Computed values

* RuCu2 (space group Immm): DFT (PBEsol) N(E) within ~0.2 eV of EF 1.035 states/eV per atom, average Fermi velocity 3.653 10⁵ m/s, isotropic shear modulus μ (Hill approximation) 65.59 GPa, Young's modulus (Voigt–Reuss–Hill average) 178.6 GPa, direction-averaged ωp 6.351 eV, ρ × λ (directional average) 5.785 10⁻¹⁶ Ω m²
* lanthanum scandium selenide LaScSe3 (space group #62): DFT (PBEsol) hole effective mass mh* harmonically averaged over directions 0.323 m_0, isotropic shear modulus μ (Hill approximation) 31.33 GPa, Young's modulus (Voigt–Reuss–Hill average) 81.06 GPa, Poisson's ratio from the Hill-averaged bulk and shear moduli 0.294, longitudinal wave speed cL in a polycrystal 4.367 km/s
* Cd8S3Se5 (space group R3m): DFT (r2SCAN) lowest Γ-point phonon frequency excluding acoustic modes (imaginary reported as negative) 17.48 cm⁻¹, average lattice thermal conductivity at 300 K 5.950 W/m-K, κph(300 K) perpendicular to the c axis 6.136 W/m-K, κL along the c axis at 300 K 5.577 W/m-K, lattice thermal conductivity (κxx + κyy + κzz)/3 at 300 K with one isotope per element 6.086 W/m-K
* potassium actinium lutetium selenide K2AcLuSe4 (space group #10): mTASK calculated minimum direct band gap 3.956 eV
* barium magnesium phosphide BaMg5P4 (space group #164): SG4 heat of formation -0.7 eV/atom
* Pd2Ag2Al (space group I4/mmm): WC lowest Γ-point phonon frequency excluding acoustic modes (imaginary reported as negative) 91.20 cm⁻¹
* intermetallic Sc4HfTiIn6 (space group #139): hybrid DFT (HSE06) net spin moment 0.1 μB per atom
* B4N3As (space group P3m1), +2.4% biaxial strain in the (0001) plane: DFT (PBEsol) electron-phonon resistivity at 300 K 58 μΩ-cm
* HgTe (space group P3221), +1% biaxial strain in the (11-20) plane: hybrid DFT (HSE06) a 4.742 angstrom, lattice parameter c 10.43 angstrom, mass per unit volume 8.076 g cm⁻³, average nearest-neighbor distance 2.692 angstrom, minimum distance from Hg to its nearest neighbors 2.691 angstrom, distance from Hg to its farthest first-shell neighbor 2.692 angstrom [experiment: unstrained HgTe (cubic, F-43m): density 8120 kg/m³]
* SrPbCu2O2S2 (space group #156): DFT (r2SCAN) N(E) within ~0.2 eV of EF 0.739 states/eV per atom
* intermetallic Ru7Rh (space group #225): hybrid DFT (HSE06) N(E) within ~0.2 eV of EF 0.790 states/eV per atom
* intermetallic MnCo4Ga3 (space group #166), biaxially strained by -3.6% in the (0001) plane: DFT (r2SCAN) volume per atom 11 Å^3/atom
* hexagonal MoTe2: DFT (LDA) volume per atom 24 Å^3/atom [experiment: volume 24.96 Å³/atom (diffraction)]
* Al3BAs3Sb (space group P3m1), on the lattice of Al3BP3Sb: hybrid DFT (HSE06) (remark: without LO-TO splitting) highest-frequency Γ mode without LO–TO splitting 621 cm⁻¹
* intermetallic K2ZnSnBi2 (space group #156): hybrid DFT (HSE06) lowest Γ-point phonon frequency excluding acoustic modes (imaginary reported as negative) 13.75 cm⁻¹
* Cd5S3Te2 (space group #119), uniaxially strained by -0.75% along [001]: rev-vdW-DF2 E_strain 0.137 meV per atom, applied uniaxial stress (σ > 0 for tension) -0.151 GPa